First-principles data

Formula	Space group	Case	observed	Functional	Remark	Calculated minimum vertical band gap [eV]
wurtzite CdS	P6₃mc	-	band gap = 2.5 eV (wurtzite)	GLLB-SC	-	2.313
diamond-cubic Ge	Fd3̄m	-	-	DFT-HSE06	doubtful: the result may owe much to the strain of another method's geometry	0.338
brannerite-type ThTi₂O₆(010) surface	-	7.6-Å-thick slab	-	DFT-HSE06	-	4.768
SnSi₃(112̄0) surface	P3m1	film thickness: 4.0 Å, termination: H	-	DFT-PBEsol	-	2.950
fluorite-type SrCl₂	-	-	band gap = 7.5 eV	HSE06@PBE	-	6.868
3C-SiC(110) surface	-	film thickness: 6.2 Å, termination: H	bulk SiC (cubic, F-43m): smallest direct gap = 6.0 eV (300 K)	DFT-PBE	-	2.458
WMoS2Se2	Pm	sheet, 3 layers	WMoS2Se2 (alloy, P63/mmc): optical gap = 1.74 eV (nanostructure, UV-Vis absorbance)	HSE06@PBE	doubtful: the step to a band edge, which was taken from another method's bands, may not hold here	0.778
fluorite CdF₂(111) surface	-	6.2-Å-thick slab	bulk CdF2 (Fm-3m): smallest direct gap = 8.7 eV	DFT-PBEsol	-	3.449